Al3SbAs2 (P3m1) by GW (G0W0@PBE) => calculated band gap Eg 1.1 eV
Pb2SnSe3 (Fmmm, orthorhombic) by DFT-LDA => calculated band gap Eg 0.0 eV; vs experimental value: Pb2SnSe3 (alloy, Fm-3m): band gap 0.1 eV (film, doped, 2 K, infrared Landau-level magneto-spectroscopy)